Computed values

Formula & Symmetry & Case & Theory & Remark & Formation energy [eV per atom] & observed \\
\hline
K2GeF6 & P-3m1 & - & LDA & doubtful: it includes the strain energy of another functional's geometry & -3.0 & formation enthalpy = -2603 kJ/mol (298 K) \\
BiSb3Te6 & Cm, monoclinic & - & SevenNet-l3i5+D3(BJ) (machine-learned potential) & - & -0.2 & - \\
TiPtTe4 & C2/m & - & PBE+D3(BJ) & - & -0.4 & - \\
PaPt3 & P6_3/mmc, hexagonal & - & MACE-MPA-0 (machine-learned potential) & - & -1.0 & - \\
CoAuSi2 & Pmn2_1, orthorhombic & - & SevenNet-l3i5 (machine-learned potential) & - & -0.1 & - \\
Hf3CN2 & I4/mmm, tetragonal & - & PBE & - & -1.6 & - \\
Cs2CdHgBr6 & Fm-3m, cubic & - & PBE+D3(BJ) & - & -1.4 & - \\
NiAsP & Pca2_1, orthorhombic & - & r²SCAN & doubtful: it includes the strain energy of another functional's geometry & -0.3 & - \\
Sc4AlInN6 & Pm, monoclinic & - & WC & doubtful: it includes the strain energy of another functional's geometry & -1.5 & - \\
Y4SeSTe4 & Imm2, orthorhombic & - & LDA & - & -1.4 & - \\
Fe4Co6AlGa & I4/mmm, tetragonal & - & PBE & - & -0.2 & - \\
ordered Hf0.25Zr0.75O2 & P1, triclinic & - & r²SCAN & doubtful: it includes the strain energy of another functional's geometry & -3.8 & - \\
LaPtGa & P-62m, hexagonal & - & r²SCAN & - & -1.1 & - \\
Cs2Pd2PtSe4 & Fmmm, orthorhombic & - & MACE-MPA-0 (machine-learned potential) & - & -0.8 & - \\
Ti4Ta2NbMoC8 & Pm, monoclinic & - & LDA & doubtful: it includes the strain energy of another functional's geometry & -0.7 & - \\
3R-MoTe2 & R3m & - & rSCAN & doubtful: it includes the strain energy of another functional's geometry & -0.3 & MoTe2 (P21/m): formation enthalpy = -84 kJ/mol (powder, 298.15 K, quoted from O'Hare and Hope) \\
ordered Hg0.5Zn0.5Te & R3m, rhombohedral & - & PBEsol & - & -0.3 & - \\
In5GaSe6 & - & two-dimensional crystal & PET-OMAD-S (machine-learned potential) & - & -0.5 & - \\
Sr2ZrTiO6 & I4/m, tetragonal & - & r²SCAN & - & -3.5 & - \\
KRb2Au3Sb2 & R-3m, rhombohedral & - & PBE & - & -0.5 & - \\
Hf4ZrC2N3 & Imm2, orthorhombic & - & PET-OMat-S (machine-learned potential) & - & -1.5 & - \\
GeS2 (germanium(IV) sulfide) & P3_221, trigonal & - & PET-OMAD-S+D3(BJ) (machine-learned potential) & - & -0.4 & GeS2 (phase not stated): formation enthalpy = -125.4 kJ/mol (298 K) \\
Cd2HgTe3 & Pm & - & PET-OMAD-S (machine-learned potential) & - & -0.3 & - \\
BN (boron nitride) & P-6m2, hexagonal & two-dimensional crystal, 1 layer & PBEsol & doubtful: it includes the strain energy of another functional's geometry & -1.3 & - \\
HgS (mercuric sulfide) & P6_3mc, hexagonal & - & PET-OMAD-S (machine-learned potential) & - & -0.2 & HgS (red, P3121): formation enthalpy = -58.24 kJ/mol, or -0.3018 eV/atom (298 K) \\
Na3LiGa4S8 & P-4, tetragonal & - & PET-MAD-S 1.6 (machine-learned potential) & - & -1.2 & - \\
ScSbSe2Te & R3m, rhombohedral & two-dimensional crystal, 1 layer & LDA & doubtful: it includes the strain energy of another functional's geometry & -0.7 & - \\
SnSi5C4Ge2 & P3m1 & - & r²SCAN & doubtful: it includes the strain energy of another functional's geometry & 0.3 & - \\
TiMo3CN & Imm2 & - & MACE-MPA-0 (machine-learned potential) & - & -0.4 & - \\
In3P2Sb & P3m1, trigonal & - & PBE & doubtful: it includes the strain energy of another functional's geometry & -0.2 & - \\
InGaAlAsSb2 & C222, orthorhombic & - & LDA & doubtful: it includes the strain energy of another functional's geometry & 0.0 & - \\
NaCl-type lutetium monosulfide & - & - & PBEsol & - & -2.0 & formation enthalpy = -416.6 kJ/mol (powder, 298 K, Knudsen effusion mass spectrometry with Gibbs-Duhem integration) \\